Simulation summary

Hf3OsCu2 (P-3m1, trigonal) by DFT (r2SCAN) => V/N 16.9 Å^3/atom
ordered Mg0.25Hg0.75S (P-43m, cubic) by r2SCAN+rVV10 => V/N 24.8 Å^3/atom
CsSbSe2 (P21/c, monoclinic) by r2SCAN+rVV10 => V/N 35.2 Å^3/atom; vs experiment: volume = 35.65 Å³/atom (diffraction)
NiAs-type VP (P63/mmc, hexagonal) by DFT (r2SCAN) => V/N 14.0 Å^3/atom; vs experiment: volume = 13.62 Å³/atom (diffraction)
Ta3Mo3N4 (P4mm) by r2SCAN+rVV10 => V/N 11.5 Å^3/atom
Na8Au3 (R-3m, rhombohedral) by r2SCAN+rVV10 => V/N 22.9 Å^3/atom
Y2Ag3 (I4/mmm) by DFT (r2SCAN) => V/N 22.3 Å^3/atom
LiVF5 (C2/c, monoclinic) by DFT (r2SCAN) => V/N 12.2 Å^3/atom
Sr2NiTeO6 (I4/m, tetragonal) by r2SCAN+U => V/N 12.4 Å^3/atom; vs experiment: Sr2NiTeO6 (C2/m): volume = 12.34 Å³/atom (diffraction)
ScAu4In (I-4, tetragonal) by DFT (r2SCAN) => V/N 19.3 Å^3/atom
Hf2N (Pnnm) by DFT (r2SCAN) => V/N 15.3 Å^3/atom
Sc3Mg4Al (Immm, orthorhombic) by DFT (r2SCAN) => V/N 22.0 Å^3/atom
Ba2Zr7O16 (R-3) by r2SCAN+rVV10 => V/N 13.1 Å^3/atom
Ba3Ga3N5 (C2/c, monoclinic) by PBE0 => V/N 17.3 Å^3/atom; vs experiment: volume = 17.38 Å³/atom (293 K, diffraction)
HgCdSeS (I212121) by DFT (r2SCAN) => V/N 27.4 Å^3/atom
Sc2In2S (R-3m) by DFT (r2SCAN) => V/N 22.6 Å^3/atom